Simulation summary

We ran PBEsol+D3 on hcp Au (space group P63/mmc) (-0.5% biaxial strain in the (11-20) plane) (remark: doubtful) and found that its near-Fermi-level density of states (DOS, window half-width ≈ 0.2 eV) is 0.319 states/eV per atom.

When LiCrO2 (space group C2/m) is calculated with HSE06, the largest atomic spin magnetic moment is 2.454 μ_B. As measured, LiCrO2 (R-3m) has an ordered moment of 2.68 μB (for Cr, neutron diffraction).

When tetragonal MoTi₃NbN₅ (space group I4mm) is calculated with PBEsol, the near-Fermi-level density of states (DOS, window half-width ≈ 0.2 eV) is 0.466 states/eV per atom.

When LuEr2Mn2Si3 (space group Cmcm) is calculated with PBE, the atomic volume is 18.5 Å³ per atom.

We ran MACE-MPA-0 (machine-learned potential) on NaFeSn2O6 (space group C2/c) (remark: not the ground state) and found that its incompressibility is 71 GPa.

When tetragonal Ba₂LaTaO₆ (space group P4/mmm) is calculated with revPBE (remark: doubtful: it includes the strain energy of another functional's geometry), the heat of formation is -2.80 eV atom⁻¹.

When trigonal PbHgSeTe (space group P3m1) is calculated with PBE+D3(BJ) (remark: without LO-TO splitting), the ω_max(Γ) is 166 cm-1.

We ran PET-OMat-S (machine-learned potential) on orthorhombic ordered Hf₀.₅Ti₀.₅O₂ (space group Pmn2₁) and found that its atomic volume is 11.7 Å³ per atom.

We ran GFN1-xTB (tight binding) on monoclinic Pb₆SeTe₅ (space group P2/m) and found that its atomic volume is 29.4 Å³ per atom.

When trigonal YAl₃Ga₂N₆ (space group P3m1) is calculated with MACE-MPA-0 (machine-learned potential), the atomic volume is 9.8 Å³ per atom.

When W2Se3Te (space group P3m1) is calculated with HSE06, the calculated smallest direct gap is 1.496 eV.

We ran vdW-DF-cx on orthorhombic Pd₂CuSn (space group Pmm2) and found that its atomic volume is 15.4 Å³ per atom.